Calculated properties

Calculations on La4O7Pd (#12) with HSE06 yield a calculated band-gap energy of 2.2 eV.
Calculations on AsLaNNi2 (#63) (+4.5% shear strain between [001] and [010]) with r2SCAN-L yield a density of states within about 0.2 eV of the Fermi energy of 0.714 states/eV per atom, a strain-induced change in total energy of 6.397 meV/atom and a tangential stress of 3.086 GPa.
Calculations on PtAgF6 (C2/m) with r2SCAN yield a formation energy from the elements of -1.4 eV per atom.
Calculations on Ba2HfS4 (#55) with r2SCAN yield a calculated band-gap energy of 1.9 eV.
Calculations on Ga8Te3Se5 (P3m1) (+4.5% biaxial strain in the (0001) plane) with r2SCAN+D3(BJ) yield a strain perpendicular to the (0001) plane of -2.544 %.
With vdW-DF-cx, we obtain for a 2D form of BiInSnTe4 (remark: doubtful) a valence band maximum below the vacuum level of 5.2 eV.
With r2SCAN+rVV10, we obtain for Ba2CrNbO6 (#225) (remark: not the ground state) a max. atomic spin moment m_s of 2.755 μB.
Calculations on oP10-B4Fe with HSE06 yield a calculated band-gap energy of 0.0 eV. As measured, it has a band gap of 0 eV (a metal, no gap).
With HSE06, we obtain for ordered In0.5Al0.5Te (#166) a density of states within about 0.2 eV of the Fermi energy of 0.133 states/eV per atom.
With PET-OMat-S (machine-learned potential), we obtain for Ca2O4V (#139) a second-order elastic constant C44 of 73.79 GPa, a ν_VRH of 0.283, a longitudinal wave speed c_L in a polycrystal of 7.708 km/s, a transverse acoustic velocity v_T in polycrystalline form of 4.242 km/s and a Debye temperature from elastic constants of 605.8 K.
Calculations on Al3BN3Sb (#38) with r2SCAN yield a calculated density of 4.021 g/cm³, a mean NN distance of 1.802 Å, an a of 3.156 Å, a b-axis lattice constant of 7.887 Å, a lattice parameter c of 8.480 Å and an avg. 1NN shell distance (N site) of 1.772 Å.
Calculations on GaNaO8W2 (#164) with HSE06 yield an E_onset (α = 10 μm⁻¹) of 6.495 eV, a 589 nm reflectivity of 8.255 %, an index of refraction at 589 nm of 1.806, an extinction coefficient k at 589 nm of 0.000, an index of refraction at 193 nm of 2.635 and an extinction coefficient k at 193 nm of 0.050.
With rSCAN, we obtain for Cu7LiO4 (#12) (remark: doubtful: it includes the strain energy of another functional's geometry) a formation energy from the elements of -0.7 eV per atom.
Calculations on TaV3Cu2 (C2/m) with PET-OMAD-S (machine-learned potential) yield a bulk modulus of 170 GPa.
With r2SCAN, we obtain for Mo2Se8TaW (#187) (+1.5% biaxial strain in the (0001) plane) a density of states within about 0.4 eV of the Fermi energy of 0.196 states/eV per atom.
Calculations on InPS2Se2 (#1) with PET-OMat-S (machine-learned potential) yield a formation energy from the elements of -0.3 eV per atom.
With MACE-MPA-0 (machine-learned potential), we obtain for Hf3InO (Cmcm) a frequency of the lowest Γ-point optical mode (negative values denote imaginary frequencies) of 46.46 cm^-1.
With PBEsol, we obtain for Co4NiRuTi4 (#123) a formation energy from the elements of -0.4 eV per atom.
Calculations on GaIrTi (#194) with PBEsol yield a bulk modulus of 203 GPa.
With PBEsol, we obtain for Ru4Al5Ge (Cmmm) a density of states within about 0.2 eV of the Fermi energy of 0.220 states/eV per atom.
Calculations on VPd3 (P63/mmc) (-0.75% biaxial strain in the (0001) plane) with PBEsol yield a magnetic moment per atom of 0.3 μB per atom.
With WC, we obtain for ordered Ti0.25Zr0.75Rh (#47) (on the lattice of TiZr3Co4) a density of states within about 0.2 eV of the Fermi energy of 0.861 states/eV per atom.
Calculations on Ga2Mo (#180) (-1.5% biaxial strain in the (0001) plane) with PBEsol yield a density of states within about 0.4 eV of the Fermi energy of 0.467 states/eV per atom, a strain-induced change in total energy of 8.506 meV/atom and a ⟨σ_∥⟩ (tension positive) of -5.145 GPa.
With PET-MAD-S 1.6 (machine-learned potential), we obtain for AgLaMgSi2 (#119) a formation energy from the elements of -0.6 eV per atom.